Formula & Symmetry & Case & Theory & Remark & Result & measured \\
\hline
wurtzite CdTe & P6$_{3}$mc & - & PET-OMAD-S (machine-learned potential) & - & volume 34.3 Å³/atom & CdTe (F-43m): volume 34.01 Å³/atom (diffraction) \\
monoclinic ordered TaAs$_{0.75}$P$_{0.25}$ & C2 & - & PBEsol & - & mean distance from P to its 6 nearest neighbours 2.559 Å; mean distance from As to its 6 nearest neighbours 2.590 Å & - \\
trigonal sodium fluoride Na$_{2}$F & P-3m1 & - & PBEsol & - & density 1.843 g/cm³; mean distance to the nearest neighbour 2.371 Å; lattice constant a 3.385 Å; lattice constant c 5.898 Å; mean distance from the Na site to its 3 nearest neighbours 2.371 Å & - \\
rock-salt LaP & Fm-3m & - & r²SCAN & - & volume 28.0 Å³/atom & volume 27.34 Å³/atom (diffraction) \\
trigonal MgGeN$_{2}$ & P3m1 & (0001)-plane biaxial strain: +1.5% & r²SCAN & doubtful & hole mass (harmonic mean over directions) 0.511 m_e & - \\
trigonal ordered In$_{0.5}$Al$_{0.5}$P & P3m1 & - & PBEsol on HSE06 bands+SOC & - & electron mobility at 300 K (mean over directions) 158.4 cm²/(V s); electron mobility at 300 K (in the basal plane) 157.9 cm²/(V s); electron mobility at 300 K (along c) 159.5 cm²/(V s); hole mobility at 300 K (mean over directions) 148.1 cm²/(V s); hole mobility at 300 K (in the basal plane) 183.8 cm²/(V s); hole mobility at 300 K (along c) 76.85 cm²/(V s) & In0.5Al0.5P (alloy, F-43m): electron mobility 400 cm²/(V s) (1e+17 carriers per cm³, 300 K, n-type, Se-doped) \\
TaNbMo2 & Fm-3m & - & MACE-MPA-0 (machine-learned potential) & - & lowest optical phonon at the zone centre (negative if imaginary) 175.0 cm⁻¹ & - \\
NbWC & P4/nmm & - & PBEsol & - & elastic constant C33 548.2 GPa; elastic constant C44 133.9 GPa; Drude plasma energy (mean over directions) 6.376 eV; Drude plasma energy (in the basal plane) 6.339 eV; Drude plasma energy (along c) 6.451 eV; resistivity times mean free path, ρλ (mean over directions) 8.334 10⁻¹⁶ Ω m² & - \\